1. alpha-GeSe (space group Pnma), nanosheet, 4 layers thick: PBE0@PBE calculated direct band gap 2.091 eV; vs observed: GeSe (Pnma): smallest direct gap = 1.52 eV (nanostructure, 4 layers, diffuse reflectance)
2. (010)-oriented Zn₅S₃SeTe surface (space group Imm2), 7.9 Å thin film: HSEsol calculated direct band gap 2.413 eV
3. (010)-oriented wolframite-type MgWO₄ surface (space group P2/c), 5.8 Å thin film: HSE06 calculated direct band gap 5.416 eV; vs observed: bulk MgWO4 (wolframite, monoclinic, P2/c): band gap = 4.06 eV
4. Mo₂SeS₃ (space group Cm): HSE06 calculated direct band gap 2.019 eV
5. (112̄0)-oriented B₂NP surface (space group P3m1), 8.7 Å thin film: PBE calculated direct band gap 1.012 eV
6. GaAl2As3 (space group P3m1), (11-20) surface, 4.0 Å film: PBEsol calculated direct band gap 1.877 eV
7. (001)-oriented B1 PbS surface, 5.9 Å thin film: PW91 calculated direct band gap 1.638 eV; vs observed: bulk PbS (rocksalt, Fm-3m): smallest direct gap = 0.41 eV (300 K)
8. 3R-MoS2 (space group R3m), sheet, 2 layers: LDA calculated direct band gap 1.772 eV
9. (112̄0)-oriented NaInSe₂ surface (space group R3̄m), 4.0 Å thin film: vdW-DF calculated direct band gap 2.361 eV
10. cubic K₂SiF₆: r2SCAN calculated direct band gap 8.601 eV; vs observed: optical gap = 9.6 eV (powder, 7.3 K, exciton peak in synchrotron VUV luminescence excitation spectrum)
11. 2H-MoTe₂ (space group P6₃/mmc), nanosheet, thickness 1 layer: r2SCAN calculated direct band gap 1.164 eV; vs observed: MoTe2 (P63/mmc): smallest direct gap = 1.06 eV (roughly, as the A exciton's energy, at an unstated temperature, by spectroscopic ellipsometry, on exfoliated multilayer flakes)
12. InAlPSb (space group R3m), (11-20) surface, 6.4 Å film: r2SCAN calculated direct band gap 0.755 eV
13. (101̄0)-oriented 6H-ZnS surface (space group P6₃mc), 7.6 Å thin film: PBE+D4 calculated direct band gap 1.002 eV; vs observed: bulk ZnS (6H, P63mc): band gap = 3.84 eV
14. ZnI₂ (space group P4₂/nmc), nanosheet, thickness 1 layer: LDA (VWN) calculated direct band gap 2.721 eV; vs observed: bulk ZnI2 (I41/acd): band gap = 4.75 eV
15. InGaMgO4 (space group R3m): r2SCAN calculated direct band gap 2.893 eV
16. (100)-oriented monoclinic AlGaO₃ surface, 17.7 Å thin film: PBE calculated direct band gap 3.381 eV; vs observed: AlGaO3 (alloy, R-3c): band gap = 6.45 eV (film, XPS energy-loss onset)